Computed values

crystal & symmetry & case & method & remark & result & experimental value \\
\hline
zirconium nitride bromide & - & freestanding sheet, +2% biaxial strain in its plane & TPSS & - & calculated direct band gap 1.970 eV & - \\
strontium titanium trioxide & P6₃/mmc & +2% uniaxial strain along [1-100], other dimensions held & r²SCAN & - & electron effective mass m* 0.72 m0 & SrTiO3 (phase not stated): electron mass = 4.9 m_e (5.3e+20 carriers per cm³, 4.2 K, density-of-states, all ellipsoids, n-type hydrogen-reduced, magnetic susceptibility) \\
Ag₃SbSe₃ & R3c & on the lattice of Ag3AsSe3 & mBJ & - & calculated direct band gap 1.364 eV & - \\
rutile titanium(IV) oxide & - & +1.5% biaxial strain in the (001) plane & PBE & - & frequency of the lowest Γ-point optical mode (negative values denote imaginary frequencies) -133.1 cm⁻¹ & - \\
Nb₅Al₂C₃ & R3̄m & - & PET-OMAD-S (machine-learned potential) & - & frequency of the lowest Γ-point optical mode (negative values denote imaginary frequencies) 70.99 cm⁻¹ & - \\
rock-salt germanium(II) telluride & - & - & rVV10 & - & vt (polycrystal) 2.538 km/s; Debye characteristic temperature from elastic data 273.3 K & GeTe (R3m): transverse speed of sound = 1.8 km/s (polycrystal, resonant ultrasound spectroscopy); GeTe (trigonal, distorted NaCl, R3m): Debye temperature = 205 K (calorimetric, three-dimensional Debye fit, 50 K to room temperature) \\
α-CsPbI3 & Pm-3m & - & RPBE & - & compression modulus 12 GPa & CsPbI3 (orthorhombic Pnma): bulk modulus = 27.7 GPa (298 K, synchrotron XRD) \\
MgIn₂SbP & P6₃mc & - & PBE & without LO-TO splitting & maximum zone-center phonon frequency (no LO-TO splitting) 220 cm⁻¹ & - \\
RhPt₂Pd₂Au₃ & P2/m & -3% biaxial strain in the (001) plane & PBE & - & largest Au–ligand distance in the first coordination shell 2.958 Å; lattice strain perpendicular to the (001) planes 3.361 % & - \\
MgCdAl4O8 & F-43m & on the lattice of MgZnAl4O8 & PBE & - & mean nearest-neighbour distance 1.924 Å; avg. NN distance at the Cd site (4 neighbors) 2.051 Å & - \\
In2GaP2As & P3m1 & - & PBE & doubtful: the gap is so narrow that the bands may be inverted & electron effective mass m* 0.02 m0 & - \\
Cu₃In₅Sn₃Sb & Amm2 & +1.6% uniaxial strain along [010] & PBEsol & - & largest In–ligand distance in the first coordination shell 3.491 Å; average lateral strain -0.647 % & - \\
antiperovskite Cr₃GaN & - & -2.4% biaxial strain in the (001) plane & r²SCAN & - & N(E) within ~0.2 eV of EF 0.873 states/eV per atom; strain energy per atom 24.54 meV/atom; mean biaxial stress (tension positive) -15.79 GPa & - \\
B2 nickel monoaluminide & - & +1.5% biaxial strain in the (001) plane, other dimensions held & MACE-MPA-0 (machine-learned potential) & - & frequency of the lowest Γ-point optical mode (negative values denote imaginary frequencies) 253.8 cm⁻¹ & - \\
W₃AlC₂ & P6₃/mmc & +1.12% shear strain between [11-20] and [0001] & LDA & - & calculated bandgap 0.00 eV & - \\
ordered Sn₂.₅Ge₀.₅C₂ & R3m & - & LDA & - & mass per unit volume 6.743 g/cm³; mean nearest-neighbour distance 2.227 Å; cell length a 3.531 Å; c-axis lattice parameter 48.86 Å; average first-shell bond length around the Sn site 2.169 Å & - \\
ordered CoS₀.₅Se₀.₅ & P4mm & on the lattice of Fe2SSe & PBE+D3(BJ) & - & mean nearest-neighbour distance 2.199 Å; avg. NN distance at the Co site (8 neighbors) 2.395 Å & - \\
ordered SnS₀.₅Se₀.₅ & Pmn2₁ & -1% biaxial strain in the (010) plane & LDA & - & strain energy per atom 1.484 meV/atom; mean biaxial stress (tension positive) -1.006 GPa & - \\
β-cristobalite SiO2 & I-42d & at 7.5 GPa & PBE & without LO-TO splitting & maximum zone-center phonon frequency (no LO-TO splitting) 1037 cm⁻¹ & SiO2 (rutile (stishovite), P42/mnm) at ambient pressure: highest zone-centre phonon = 967 cm⁻¹ (Raman scattering) \\
ordered Cd₀.₂Hg₀.₈Te & I4̄m2 & +1.5% biaxial strain in the (100) plane & PET-OMat-S+D3(BJ) (machine-learned potential) & - & atomic volume 35.7 Å³ per atom & - \\
Ba5Mn2SbO10 & I4/mmm & - & r²SCAN & - & net magnetization 0.40 μB per atom & - \\
MgHgW₂O₈ & P2 & - & HSE06@PBE & - & calculated bandgap 4.04 eV & - \\
NiFe & I4₁/amd & - & LAK & - & net magnetization 1.87 μB per atom & NiFe (alloy, Fm-3m): saturation moment per atom = 1.64 μB (magnetic induction) \\
Mg₃ZnCd₂S₃Se₃ & Cm & +3% uniaxial strain along [010], other dimensions held & r²SCAN & - & electron effective mass m* 0.19 m0 & - \\
ZrAlC₂ & P4/mmm & - & PET-OMat-S (machine-learned potential) & - & formation enthalpy -0.04 eV atom⁻¹ & - \\
HfZrS₂Se₂ & P3̄m1 & - & PBE+D3(BJ) & doubtful: the gap is so narrow that the bands may be crossed or inverted & calculated bandgap 0.03 eV & - \\
Nb6AsP5 & C2 & +1% uniaxial strain along [100] & PBE & - & atomic volume 16.3 Å³ per atom & - \\
ScCoGe & Pnma & - & PBE & - & atomic volume 15.5 Å³ per atom & - \\
Sn₃Bi₂ & P3̄m1 & - & PBE & - & mass per unit volume 7.567 g/cm³; mean nearest-neighbour distance 3.219 Å; cell length a 5.299 Å; c-axis lattice parameter 6.986 Å; average first-shell bond length around the Sn site 3.271 Å & - \\
Nb₂CN & Imm2 & - & PBEsol & - & N(E) within ~0.2 eV of EF 0.498 states/eV per atom; average Fermi velocity 3.470 10⁵ m/s & - \\
TaW₂ReSe₈ & Pmm2 & -1.6% uniaxial strain along [001] & PBE+D3(BJ) & doubtful & maximum spin magnetic moment on a single atom 0.252 Bohr magnetons & - \\
Bi₂InN₃ & P3̄m1 & - & PET-OMat-S (machine-learned potential) & - & frequency of the lowest Γ-point optical mode (negative values denote imaginary frequencies) -146.3 cm⁻¹ & - \\